formula; symmetry; system; functional; remark; result; experimental value
lonsdaleite silicon; -; -; DFT (LDA); -; "lattice constant a 3.805 Å; lattice constant c 6.294 Å; density 2.363 g/cm³; mean distance to the nearest neighbour 2.336 Å; shortest distance between two atoms other than H 2.336 Å"; "a = 3.8, c = 6.28 Å (δ, hP4, metastable, decompressed from β-Si); Si (Fd-3m): density 2.33 g/cm³ (bulk)"
CdI2-type magnesium iodide; -; two-dimensional crystal, 2L; r2SCAN+D3(BJ); -; ionization energy 6.65 eV; -
fcc Ca; Fm-3m; -; DFT-PBEsol; -; volume 40.6 Å³/atom; volume 43.63 Å³/atom (299 K, diffraction)
LiPO2H2; C2/m; -; HSE06@PBE; -; calculated band gap 6.76 eV; -
Cs2SnBrCl5; I4mm; (100) surface, 7.4 Å film; DFT-r2SCAN; -; ionization energy 7.35 eV; -
ordered GaTe0.5Se0.5; P3m1; two-dimensional crystal, 1-layer-thick film; HSE06@PBE; -; calculated band gap 1.93 eV; GaTe0.5Se0.5 (alloy, monoclinic, C2/m): band gap 1.8 eV (nanostructure, photoluminescence)
Zn6TeS2Se3 (100) surface; C2; 6.0 Å thick layer; DFT-PBEsol; -; electron affinity 3.76 eV; -
Sc2CS; R3m; -; DFT-PBEsol; -; "lattice constant a 3.702 Å; lattice constant c 19.64 Å"; -
Ta3Mo2WN6; P3; -; DFT-PBEsol; -; energy of formation -0.89 eV/atom; -
sulfur (11-20) surface; Pm-3m; 8.9 Å thick layer; DFT-PBEsol; -; "mean distance to the nearest neighbour 2.410 Å; distance between the film's outermost nuclei 6.705 Å; shortest distance between two atoms 2.378 Å"; -
HfWTe8 (100) surface; P422; 6.5 Å thick layer; DFT-PBEsol; -; "mean distance to the nearest neighbour 2.817 Å; distance between the film's outermost nuclei 4.317 Å; shortest distance between two atoms 2.789 Å"; -
2H-silicon carbide (10-10) surface; -; 8.0 Å slab, dangling bonds saturated with H; DFT-PBE; -; surface energy relative to the bulk and H2 molecules -0.060 J/m²; -
Janus SnSSe; P3m1; sheet, 2 layers; r2SCAN+D3(BJ); doubtful; electron affinity 5.08 eV; -
Cu2O; Pn-3m; N substituting for O, 1 in 8; DFT-PBEsol; -; "lattice constant a 4.225 Å; mean distance from the doped site to its 4 nearest neighbours 1.792 Å; change in volume per atom -0.443 %"; -
Ti2Pd3 (001) surface; Cmcm; 4.6 Å thick layer; DFT-r2SCAN; doubtful: it includes the strain energy of another functional's geometry; surface energy 1.64 J/m2; -
ordered K0.25Rb0.75Bi2; P-4m2; -; DFT-PBE; -; volume 38.6 Å³/atom; -